Computed values

crystal & symmetry & case & method & remark & result & measured \\
\hline
Ni$_3$Fe & Pmmn & - & r2SCAN meta-GGA & - & density of states within about 0.2 eV of the Fermi energy 0.691 states/eV per atom; spin polarisation of the electronic states near the Fermi level -63.35 %; maximum site-projected spin moment 3.051 μ_B & Ni3Fe (Cu3Au type (L1_2), Pm-3m): ordered moment = 2.97 μB (for Fe, 298 K, neutron diffraction and magnetization) \\
alpha-Si$_3$N$_4$ & - & -1.5% biaxial strain in the (0001) plane & GGA-PBEsol & doubtful & energy relative to the unstrained structure 7.256 meV atom⁻¹ & - \\
FeNiN & P4/mmm & +1.5% biaxial strain in the (001) plane & GGA-PBEsol & - & magnetic moment 0.77 μ_B/atom & - \\
ordered WSe$_{1.5}$Te$_{0.5}$ & P3m1 & +1% biaxial strain in the (0001) plane & rev-vdW-DF2 & - & strain perpendicular to the (0001) plane -0.460 % & - \\
CsRbSnCl6 & F-43m & - & HSE06 hybrid DFT & - & theoretical direct band gap 3.937 eV & - \\
WReS2Se2 & Pm & - & r2SCAN+rVV10 & - & density of states within about 0.4 eV of the Fermi energy 0.379 states/eV per atom & - \\
LaPd2Ga3 & P6/mmm & - & r2SCAN meta-GGA & - & V/N 18.3 A^3/atom & volume = 18.29 Å³/atom (diffraction) \\
VZrSe$_4$ & P$\bar{6}$m2 & - & vdW-DF2 & - & magnetic moment 0.17 μ_B/atom & - \\
cubic GaAs & - & - & GFN1-xTB (tight binding) & - & K$_0$ 56 GPa & bulk modulus = 74.8 GPa (single crystal, 300 K, from single-crystal elastic constants) \\
SnGeSi2O8 & C2 & +1% uniaxial strain along [100] & GGA-PBE & - & hole eff. mass (directional harmonic avg.) 3.493 m_0; energy relative to the unstrained structure 0.073 meV atom⁻¹; tension-positive uniaxial stress 0.297 GPa & - \\
Ge$_3$C & P$\bar{4}$m2 & +2% uniaxial strain along [100] & GGA-PBE & - & length of lattice vector c 5.274 Å; crystal density 5.377 g/cm^3; nearest-neighbor distance averaged over all atoms 2.196 Å; min. C–1NN distance 2.117 Å; longest C bond length in the first coordination shell 2.145 Å; ⟨ε$_⊥$⟩ -0.503 % & - \\
RuCo3Si4 & R3 & -4.5% uniaxial strain along [1-100], other dimensions held & GGA-PBEsol & - & magnetic moment 0.09 μ_B/atom & - \\